DFT results

formula  symmetry  case  functional  elastic Debye temperature [K]  lab value
CoTi  Pnma  -  PBEsol  374.1  CoTi (Pm-3m): Debye temperature = 400 K (from elastic constants, quoted from Siethoff)
NiIr  I4₁/amd  -  r²SCAN  420.5  -
Rb₂HCl  P4/mmm  -  LDA  188.3  -
Ag2TiCl6  R-3  -  rev-vdW-DF2  168.4  -
Mg3Cd2BeSe6  P3m1  -  PBEsol  212.4  -
LuI₃O₉  P2₁/c  -  r²SCAN  275.0  -
La4SbAs2Te  P2/m  -  r²SCAN  255.4  -
Sc₄AsTe₄  C2/m  -  r²SCAN  292.2  -
La₂Te₂HF  P6̄m2  -  BLYP  265.4  -
MoNb₂Ta₂P₅  P6̄m2  P-6m2 order with 20% unlike pairs  PET-OMAD-S (machine-learned potential)  468.7  -
CuAgNiCo  Pmm2  -  PBEsol  351.8  -
Al₄InN₂As₃  I4̄m2  -  PBEsol  353.5  -
Al₆AgNiRh₄  C2/m  -  r²SCAN  394.1  -
AuCu₂Ba₄  P1  P1 order  SevenNet-l3i5 (machine-learned potential)  133.9  -
MgSiN₂  Cm  on the lattice of MgGeN2  PBEsol  816.6  unstrained MgSiN2 (Pna21): Debye temperature = 900 K (polycrystal, from elastic constants)
Al₅AgMoNb  Pmm2  -  PBEsol  521.6  -